Calculated properties

3R-copper indium oxide was studied in r2SCAN, where its E_form equals -1.33 eV atom⁻¹.

molybdenum (110) (8.9 Å thick film) was studied in PBE, where its E_vac − EF equals 4.60 eV. Experiment gives it a work function of 4.95 eV ((110) face).